First-principles data

## BiZnPbCl (P-6m2, hexagonal)
LDA results
remark: doubtful: it includes the strain energy of another functional's geometry
formation energy: -0.3 eV/atom

## TiZrBiKO₆ (Cm)
GGA-PBE results
formation energy: -2.5 eV/atom

## CdLuGe (P6$_3$mc, hexagonal)
GGA-PBE results
formation energy: -0.3 eV/atom

## Sn$_2$CuAg$_5$ (P2$_1$/m, monoclinic)
GGA-PBEsol results
formation energy: 0.0 eV/atom

## Ag2AlBZrO6 (R3m)
RPBE results
formation energy: -1.8 eV/atom

## Al$_2$Co$_6$Y$_3$ (Im-3m, cubic)
GGA-PBE results
formation energy: -0.3 eV/atom

## Pd4InGe (P-6m2)
GGA-PBEsol results
remark: doubtful: it includes the strain energy of another functional's geometry
formation energy: -0.4 eV/atom

## rhombohedral perovskite NbKO$_3$
r²SCAN results
formation energy: -2.8 eV/atom
experiment: NbKO3 (orthorhombic perovskite, Amm2): formation enthalpy = -1336 kJ/mol, or -2.769 eV/atom (powder, 298 K, oxide melt solution calorimetry with thermochemical cycle)